Computed values

With HSE, we obtain for α′-Mo$_{2}$HfO$_{8}$ a computed smallest direct band-gap energy E$_{g}$,dir of 4.96 eV, a calculated density of 4.28 g/cc and an energy relative to competing phases of -50 meV/atom.
Calculations on BiSrCs (space group Pnma) with r²SCAN yield a V/N of 46.5 Å^3/atom.
Calculations on FeK$_{2}$O$_{4}$ (space group Fd-3m) (double counting: following, kelvin: 600) with PBEsol+DMFT at 600 K, paramagnetic yield a paramagnetic bandgap E$_{g}$ calculated with DMFT of 1.0 eV, a max. long-lived local moment m$_{z}$ (DMFT, PM phase) of 1.6 Bohr magnetons and a maximum instantaneous local moment along a single axis (DMFT) of 2.22 Bohr magnetons.
With r²SCAN, we obtain for LuAuBi (space group Pnma) a calculated density of 12.88 g/cc, an energy relative to competing phases of 168 meV/atom, a cohesive energy of 3.94 eV per atom and a N(E$_{F}$) of 0.34 per eV per atom.
With r²SCAN, we obtain for Rh$_{3}$ScB (space group Pm-3m) a calculated density of 8.84 g/cc, a cohesive energy of 6.11 eV per atom and a N(E$_{F}$) of 0.68 per eV per atom.
Calculations on AlSeCl (space group Pnnm) (gap: G0W0, wavelength: 589, thickness: 500) with r2SCAN+rVV10 with independent particles and G0W0's gap yield a spread in the absorption edge across light polarizations of 0.07 eV, an abs. coeff. (589 nm) of 0.00 per μm, an ε$_{∞}$ (IPA) of 3.70 and an Abbe no. of 35.0.
Calculations on Sn3BrCl5 (space group Amm2) with r2SCAN+rVV10 yield a magnetic moment of 0.00 Bohr magnetons per atom.
With r2SCAN+D4, we obtain for SbOCl7 (space group Cm) an E$_{f}$ of -0.54 eV per atom.
With GGA-PBE, we obtain for SbOF (space group Pnma) a magnetic moment of 0.00 Bohr magnetons per atom.
With r2SCAN+rVV10, we obtain for SrCuScS3 (space group Cmcm) a V/N of 19.8 Å^3/atom.
Calculations on Tm$_{2}$Ba$_{3}$S$_{6}$ (space group R-3c) with HSE (remark: 4f levels left out) yield a computed smallest direct band-gap energy E$_{g}$,dir of 3.32 eV.
Calculations on Al$_{2}$MgSiN$_{4}$ (space group Pmn2$_{1}$) with r²SCAN yield an E$_{f}$ of -1.50 eV per atom.
Calculations on PtZnLa$_{2}$O$_{6}$ (space group P2$_{1}$/c) (gap: HSE06, wavelength: 589, thickness: 500) with r²SCAN yield a computed E$_{P}$ at the smallest direct gap of 0.00 eV.
When Ni3Mo2O11Te (C2/m) is measured, the volume is 12.08 Å³/atom (293 K, diffraction). With r2SCAN+U, we obtain for Ni$_{3}$Mo$_{2}$O$_{11}$Te (space group C2/m) a V/N of 12.1 Å^3/atom.
With HSE, we obtain for MnRb$_{2}$F$_{5}$ (space group P4/mmm) a computed smallest direct band-gap energy E$_{g}$,dir of 4.11 eV and a calculated density of 3.39 g/cc.
With r2SCAN+rVV10, we obtain for Li2CaSiSe4 (space group I-42m) an E$_{f}$ of -1.32 eV per atom.